Simulation summary

[HSEsol] Sc2GaN3 (P-3m1): calculated lowest direct band-gap energy E_dir = 3.169 eV
[GW (G₀W₀@LDA)] CdI2-type magnesium diiodide, [11̄00]–[112̄0] shear strain: +1.12%: calculated lowest direct band-gap energy E_dir = 5.265 eV
[DFT (PBEsol)] orthorhombic Li₂Sn₂O₅ (Ccc2, No. 37), +1.5% [010] uniaxial strain, lateral dimensions fixed: calculated lowest direct band-gap energy E_dir = 1.916 eV
[HSE06@PBE] trigonal InGa₂N₃ (P3m1, No. 156), +3% biaxial strain parallel to (0001), zero out-of-plane strain: calculated lowest direct band-gap energy E_dir = 1.283 eV
[HSE06@PBE] tetragonal AuBr (aurous bromide) (P4₂/ncm, No. 138), +2% [100] uniaxial strain, lateral dimensions fixed: calculated lowest direct band-gap energy E_dir = 2.459 eV
[MS2] InGaN2 (R3m): calculated lowest direct band-gap energy E_dir = 0.186 eV [measured: In0.5Ga0.5N (alloy, wurtzite, P63mc): band gap = 1.75 eV (film, 295 K, optical absorption)]
[HSEsol] clinoenstatite (magnesium metasilicate), +0.8% biaxial strain parallel to (010): calculated lowest direct band-gap energy E_dir = 6.548 eV [measured: unstrained MgSiO3 (enstatite, Pbca): band gap = 8.8 eV (300 K, normal-incidence specular reflectance)]
[HSE06@PBE] trigonal ordered Mg₀.₅Zn₀.₅O (P3m1, No. 156), +3.6% biaxial strain parallel to (0001), zero out-of-plane strain: calculated lowest direct band-gap energy E_dir = 3.229 eV [measured: Mg0.5Zn0.5O (alloy, P63mc): band gap = 4.5 eV (film)]
[GW (G₀W₀@PBE)] trigonal Mg₃Sb₂ (trimagnesium diantimonide) (P3̄m1, No. 164): calculated lowest direct band-gap energy E_dir = 1.689 eV
[r2SCAN meta-GGA] SnGeO4 (Cmmm), +1.5% uniaxial strain along [010]: calculated lowest direct band-gap energy E_dir = 1.656 eV
[TASK] orthorhombic ordered Ga₀.₅Al₀.₅As₀.₅P₀.₅ (Pmm2, No. 25): calculated lowest direct band-gap energy E_dir = 2.390 eV
[HSE06@PBE] Si3As3N (P63/m): calculated lowest direct band-gap energy E_dir = 1.868 eV
[PBEsol0] trigonal LaScO₃ (lanthanum scandium oxide) (P3m1, No. 156): calculated lowest direct band-gap energy E_dir = 5.950 eV [measured: LaScO3 (Pnma): band gap = 6.0 eV (onset of optical conductivity)]
[PBE0] titanium(IV) oxide(B) (C2/m, No. 12): calculated lowest direct band-gap energy E_dir = 5.215 eV [measured: TiO2 (anatase, I41/amd): smallest direct gap = 3.98 eV (experiment quoted from earlier work)]
[r2SCAN meta-GGA] cubic Rb₃Bi, +1.6% [110] uniaxial strain: calculated lowest direct band-gap energy E_dir = 0.636 eV
[PBEsol+SOC] cubic cadmium difluoride: calculated lowest direct band-gap energy E_dir = 3.215 eV [measured: smallest direct gap = 8.4 eV]